Compound  Space group  System  Method  Volume per atom [Å³/atom]  experiment
Al2In2PAsSb2  Fmm2  +2% uniaxial strain along [100]  r²SCAN+D3(BJ)  27.8  -
MoS₄Zr  No. 8  -  r²SCAN+D3(BJ)  19.7  -
BaCdMoO₆Sr  No. 216  -  GGA-PBEsol  14.0  -
Br₄Cs₂I₂Te  No. 12  -  r²SCAN  41.0  -
Al₅Hf  No. 65  [001] axis strained uniaxially by +1%  vdW-DF-cx  16.9  -
ordered MgS₀.₄Se₀.₄Te₀.₂  No. 160  -  vdW-DF-C09  26.5  -
beta-stannous telluride  -  [110] axis strained uniaxially by +1%  LDA  30.6  unstrained SnTe (Fm-3m): volume 31.55 Å³/atom (diffraction)
MgAcGeBr  R-3m  at 0.5 GPa  HSE06+D3(BJ)  29.0  -
Ag₃Cl₅Fr₂  No. 12  -  r²SCAN  30.2  -
schiavinatoite (BNbO₄)  -  -  GGA-PBEsol  8.8  volume 8.81 Å³/atom (diffraction)
ordered Mg₀.₂₅Cd₀.₇₅S₀.₂₅Te₀.₇₅  No. 38  -  GGA-PBEsol  31.3  -
CoI₆Sn₂  No. 12  -  r²SCAN+rVV10  37.9  -
AsCuPtS₂  No. 36  -  PET-MAD-S 1.6 (machine-learned potential)  17.6  volume 17.45 Å³/atom (diffraction)
aluminium monotelluride  No. 160  external pressure of 4 GPa  rev-vdW-DF2  28.0  -
delafossite silver aluminium oxide  No. 166  external pressure of 1.5 GPa  LDA  10.6  AgAlO2 (P63/mmc) at ambient pressure: volume 11.09 Å³/atom (diffraction)
LaMg₂Pt₄Sc₂Y  No. 21  -  r²SCAN  21.3  -